Li$_2$CaMgBr$_4$Cl$_2$ (P1), uniaxial strain ε = +1% along [010]
functional: LDA
calculated smallest direct gap: 4.271 eV

ZnCdSn$_2$P$_3$Sb (P1), constrained to the MgZnSn$_2$P$_3$Sb lattice
functional: PBE0
calculated smallest direct gap: 1.583 eV

perovskite potassium trifluorozincate, (001) biaxial strain, ε = +3%
functional: HSE06
calculated smallest direct gap: 7.664 eV

sodium iodate (Pmn2$_1$)
functional: LDA
calculated smallest direct gap: 2.029 eV

Ag$_2$LaYSe$_4$ (P2/m), constrained to the Na$_2$LaYSe$_4$ lattice
functional: MGGAC
calculated smallest direct gap: 2.505 eV

MgCd₂SeSTe (Cm)
functional: HSE06
calculated smallest direct gap: 1.937 eV

K$_3$GaP$_2$O$_8$ (C2/m)
functional: HSE06
calculated smallest direct gap: 6.635 eV

MgHgZn2S4 (R3m)
functional: DD-RSH-CAM
calculated smallest direct gap: 2.466 eV

Ag2HgCl2Br2 (C2), +3.38% shear strain between [001] and [010]
functional: GW (G0W0 from r2SCAN)
calculated smallest direct gap: 2.954 eV

wurtzite beryllia, uniaxial strain ε = -1% along [1-100]
functional: HSE06
calculated smallest direct gap: 9.644 eV
experiment: unstrained BeO (P63mc): band gap = 10.6 eV

KAuSe$_2$ (P4/mbm)
functional: BEEF-vdW
calculated smallest direct gap: 1.091 eV

KCdIrH$_6$ (F-43m)
functional: N12
calculated smallest direct gap: 3.353 eV

cubic aluminum nitride (F-43m), uniaxial strain ε = -0.5% along [111]
functional: r2SCAN
calculated smallest direct gap: 4.897 eV
experiment: AlN (F-43m): smallest direct gap = 5.93 eV (film, spectroscopic ellipsometry)

SrSe (P63/mmc)
functional: RS-DDH
calculated smallest direct gap: 3.766 eV
experiment: SrSe (NaCl type, Fm-3m): smallest direct gap = 4.47 eV (single crystal, 2 K, direct gap at X point)

SrMgTi$_2$N$_4$ (P4mm)
functional: HSE06
calculated smallest direct gap: 1.920 eV

Cs3RbS2 (P-4m2), at 0.5 GPa
functional: PBE0-1/3
calculated smallest direct gap: 4.160 eV

ZrIrBi (F-43m)
functional: r2SCAN
remark: doubtful: two programs disagree under PBEsol
calculated smallest direct gap: 0.528 eV

Al₄TeSeS₂ (R3m, rhombohedral), P = 2 GPa
functional: GW (G0W0 from r2SCAN)
calculated smallest direct gap: 2.538 eV

MgZn2S2Te (P3m1), on the lattice of CdZn2S2Te
functional: LDA
calculated smallest direct gap: 0.298 eV

ZrAuIn (F-43m), -2.25% biaxial strain in the (111) plane
functional: LDA
calculated smallest direct gap: 0.408 eV

barium hexafluorostannate (R-3m), uniaxial strain ε = +2% along [11-20]
functional: HSE06
calculated smallest direct gap: 7.606 eV
strain energy: 0.992 meV per atom
axial stress under uniaxial loading (tensile positive): 0.999 GPa

Zn$_2$GeSiN$_4$ (I-42m), uniaxial strain ε = -1% along [001]
functional: optB86b-vdW
calculated smallest direct gap: 1.814 eV

coesite (silicon dioxide), (100) biaxial strain, ε = +1.2%
functional: r2SCAN
calculated smallest direct gap: 6.533 eV
experiment: unstrained SiO2 (P42/mnm): optical gap = 8.75 eV (single crystal, 290 K, optical absorption threshold)

stannic oxide (Pbca)
functional: HSE06
calculated smallest direct gap: 3.099 eV
experiment: SnO2 (P42/mnm): band gap = 3.6 eV (n-type)